Calculated properties

In the lab, NbN (Fm-3m) shows a bulk modulus of 319 GPa (on a polycrystal). Calculations on cubic niobium mononitride (Fm-3m, #225) with vdW-DF2 yield a bulk modulus of 260 GPa.

In the lab, HoPO4 (I41/amd) shows a bulk modulus of 152 GPa (zircon, single crystal, 300 K, high-pressure single-crystal XRD). Calculations on HoPO4 (I41/amd) with r²SCAN, Reuss's bound at 300 K yield a bulk modulus of 148 GPa.

Measurements on CaMoO4 (I41/a) find a bulk modulus of 82 GPa (high-pressure X-ray diffraction). Calculations on scheelite-type calcium molybdate with LAK yield a bulk modulus of 89 GPa.

Measurements on ZnSnP2 (I-42d) find a bulk modulus of 69.4 GPa (chalcopyrite, 298 K). Calculations on chalcopyrite zinc tin phosphide with PBE+D3 yield a bulk modulus of 72 GPa.

Calculations on orthorhombic BaV2O6·H2O (P2_12_12_1, #19) with r²SCAN, Reuss's bound, as under hydrostatic pressure yield a bulk modulus of 30 GPa.

Measurements on Mg2Sn (Fm-3m) find a bulk modulus of 41.66 GPa (298 K, adiabatic). Calculations on antifluorite magnesium stannide with optB88-vdW yield a bulk modulus of 42 GPa.

Experiment gives BiMn2O5 (Pbam) a bulk modulus of 138 GPa (synchrotron powder XRD in diamond anvil cell). With optB86b-vdW, we obtain for mullite-type BiMn2O5 a bulk modulus of 151 GPa.

In experiments on RhSb3 (Im-3), the bulk modulus is 95 GPa (skutterudite, powder, 298 K, Birch fit below 10 GPa, B0' fixed at 6, high-pressure XRD). With BEEF-vdW, we obtain for skutterudite rhodium triantimonide a bulk modulus of 80 GPa.

As measured, KNbO3 (orthorhombic, Amm2) has a bulk modulus of 143 GPa (300 K, isothermal, Murnaghan fit to 12 GPa, high-pressure X-ray diffraction). With revPBE, we obtain for cubic potassium niobium oxide a bulk modulus of 166 GPa.

Calculations on GdPdBi (F-43m) with revPBE+D3 yield a bulk modulus of 87 GPa.

In experiments on CdSiP2 (I-42d), the bulk modulus is 97 GPa (chalcopyrite). Calculations on CdSiP2 (I-42d) with PBE+D3 yield a bulk modulus of 82 GPa.

Measurements on Ag (Fm-3m) find a bulk modulus of 103 GPa (fcc, isothermal). Calculations on elemental silver with vdW-DF-cx yield a bulk modulus of 116 GPa.

Experimentally, Ni3P (I-4) has a bulk modulus of 195 GPa (schreibersite, 298 K, isothermal, 3rd-order Birch-Murnaghan fit, powder and single-crystal data combined, synchrotron XRD compression). Calculations on tetragonal trinickel phosphide with PBE+U yield a bulk modulus of 165 GPa.

In experiments on ZrMo2 (Fd-3m), the bulk modulus is 200.4 GPa (longitudinal and transverse sound velocities). Calculations on C15 ZrMo2 with revPBE+D3 yield a bulk modulus of 204 GPa.

Experiment gives Si (Fd-3m) a bulk modulus of 100 GPa (cubic). Calculations on silicon with B3LYP yield a bulk modulus of 89 GPa.

As measured, YS (Fm-3m) has a bulk modulus of 93 GPa. Calculations on rock-salt YS (Fm-3m) with BLYP yield a bulk modulus of 85 GPa.